Calculated properties

According to MACE-MPA-0 (machine-learned potential), La2Co4SiGeN2 (Amm2, no. 38) has a cell volume per atom of 14.0 A^3/atom.
According to SevenNet-l3i5 (machine-learned potential), Hf2PtGa2 (C2/m, no. 12) has a VRH shear modulus G of 25.13 GPa, a polycrystalline Young's modulus (Hill) of 70.66 GPa, a Poisson's ratio (Voigt–Reuss–Hill average) of 0.406, an isotropic aggregate V_P of 3.548 km s⁻¹, a v_t (polycrystal) of 1.410 km s⁻¹ and an elastic Debye temperature θ_D of 180.9 K.
At the HSE06 level, Zr6MnSi2 (P-62m, no. 189) shows a density of states within about 0.4 eV of the Fermi energy of 0.813 states/eV per atom.
According to r²SCAN, the (100) surface of Ta2WTiC4 (I-4m2) (6.6 Å film) has a computed bandgap energy of 0.00 eV.
According to HSE06, a neutral Si-on-Nb antisite (site 1 of 3) in Nb10Si6C (P-31m) (34-atom cell) has a density of states within about 0.4 eV of the Fermi energy of 0.361 states/eV per atom.
According to rMS-RPBEl, neutral interstitial Al in In5AlAs6 (P-1, no. 2) (supercell size: 36 atoms, reference: pure elements) (remark: doubtful: it includes the strain energy of another functional's geometry) has an E_form of -0.27 eV.
According to MS-PBEl, the (110) surface of InSn2Te4 (I-42d) (3.7 Å film) has a density of states within about 0.2 eV of the Fermi energy of 0.655 states/eV per atom.
At the r²SCAN level, the RbCaBrI2 (010) surface (P21/m, no. 11) (4.6 Å thick layer) shows an E_vac − E_VBM of 6.56 eV.
At the N12-SX level, the NaCl-type RaO (110) surface (22.1 Å thick layer) (remark: doubtful: the result may have an error that comes from the set-up or the analysis) shows a computed E_g (direct) of 1.956 eV.
At the MS1 level, GeGa2Te4 (I-4, no. 82) (remark: doubtful) shows an electron effective mass m* of 0.43 m0.
At the PET-OMAD-S+D3(BJ) (machine-learned potential) level, a sheet of In3Ga3SeTe5 (Cm, no. 8) (1-layer slab) shows a cleavage energy of 0.51 J/m2.
At the r²SCAN level, a neutral Pd-on-Ti antisite in TiPdIn (P63/mmc) (36-atom cell) shows a density of states within about 0.4 eV of the Fermi energy of 0.640 states/eV per atom.
At the HISS level, the (11-20) surface of CuGePS (R3m) (3.7 Å film) shows a computed E_g (direct) of 2.399 eV.
According to PBEsol, Ca on the La site in perovskite LaInO3 (1/8 substitution) has an energy of substitution of 3.62 eV.
At the r²SCAN+rVV10 level, As substituting for Te (site 2 of 3) in MoTe2 (P-6m2) (2.38% As) shows a computed max. energy gap near E_F of 0.755 eV and a computed energy gap between occupied and unoccupied states of 0.140 eV. In experiments on undoped MoTe2 (2H, P63/mmc), the band gap is 0.88 eV (300 K, infrared measurement at ambient conditions).
According to EAM (force field), CoPt (I41/amd, no. 141) has a bulk modulus K of 243 GPa.
At the PBEsol level, the Hf5Te4 (110) surface (I4/m, no. 87) (22.5 Å thick layer) shows a density of states within about 0.2 eV of the Fermi energy of 0.522 states/eV per atom.
According to mBEEF, Ge on the Sb site (site 2 of 3) in Ga5Al2P4Sb3 (Cm, no. 8) (1/9 substitution) (remark: doubtful) has a total spin moment m_s of the cell of 0.245 Bohr magnetons and a highest spin moment of any atom of 0.038 Bohr magnetons.
According to HSE06, the BaIrP (001) surface (Cmce, no. 64) (7.7 Å thick layer) has a computed E_g (direct) of 0.413 eV.
According to vdW-DF2, Hf on the Ta site (site 1 of 2) in Ta3Mo13 (Amm2, no. 38) (1/6 substitution) has a density of states within about 0.4 eV of the Fermi energy of 0.562 states/eV per atom.
According to r²SCAN+rVV10+SOC, V7Ir (I4/mmm) has a density of states within about 0.4 eV of the Fermi energy of 0.961 states/eV per atom.
At the SOGGA11 level, a neutral vacant Rh site in PdRhSe3 (R-3, no. 148) (simulation box of 30 atoms) shows a density of states within about 0.4 eV of the Fermi energy of 0.544 states/eV per atom.
At the r²SCAN level, Pb on the As site in Pd7ZnAs2Te2 (I4/mmm, no. 139) (1/4 substitution) shows an energy of substitution of 0.64 eV.
According to PET-MAD-S 1.6 (machine-learned potential), a neutral vacant Ge site in Y6Ge2Se3S (P-1, no. 2) (supercell size: 36 atoms, reference: pure elements) has an E_form of 2.73 eV.